Calculated properties

When MgNiSb (P4/nmm) is calculated with r2SCAN+rVV10, the ρ is 6.27 g/cm^3, the E_hull (compound itself excluded from the hull) is 56 meV per atom, the E_coh is 3.55 eV/atom and the electronic density of states at the Fermi level N(EF) is 0.44 per eV per atom.

When hexagonal Mg3BN3 is calculated with PBEsol, harmonic, the minimum PBEsol ω_opt at Γ (< 0 if imaginary) is 48 1/cm, the highest Γ-point phonon frequency without LO-TO splitting (PBEsol) is 1810 1/cm, the PBEsol-calculated frequency of the lowest-lying cell-doubling phonon (negative for an unstable mode) is 31 1/cm, the GGA-PBEsol frequency of the leading phonon instability (negative, 0 if absent) is -64 1/cm and the PBEsol highest phonon frequency ω_max is 1810 1/cm.

When MgH2 (Fd-3m) is calculated with r²SCAN, the atomic volume is 9 Å3/atom. Measurements on MgH2 (P42/mnm) find a volume of 10.27 Å³/atom (diffraction).

When Hg2Ni3F12 (R-3) is calculated with r2SCAN+U, the highest magnetic moment on any atom is 1.74 Bohr magnetons, the μ_0M_s is 0.00 T and the ferromagnetic stabilization energy relative to the lowest competing magnetic order is -1 meV per magnetic atom.

When LaTaO4 (Cmc21) is calculated with r2SCANh, the atomic volume is 14 Å3/atom. Measurements on it find a volume of 13.72 Å³/atom (diffraction).

We ran r2SCAN+U on double perovskite La2FeCrO6 (R-3) and found that its calculated minimum direct band gap is 2.03 eV.

We ran HSEsol on Li2MgGeSe4 (I-42m) and found that its calculated band gap is 2.8 eV.

We ran r2SCAN+U on Rb2NaMoF6 (P4/mmm) and found that its atomic volume is 16 Å3/atom. Experiment gives Rb2NaMoF6 (Fm-3m) a volume of 16.08 Å³/atom (diffraction).

We ran r²SCAN on Gd2MgGa2 (P4/mbm) and found that its highest magnetic moment on any atom is 7.21 Bohr magnetons, its μ_0M_s is 0.00 T, its unsigned degree of spin polarisation at EF is 0.0 % and its ferromagnetic stabilization energy relative to the lowest competing magnetic order is -28 meV per magnetic atom.

When Ba5OTe4 (P4/nmm) is calculated with r²SCAN, the net magnetization is 0.0 μB/atom.

We ran r2SCAN+rVV10 on Mn2Be4As2Te3 (I-4m2) and found that its net magnetization is 0.0 μB/atom.

We ran HSE06 on Li5CuN2 (Pmmm) and found that its atomic volume is 11 Å3/atom.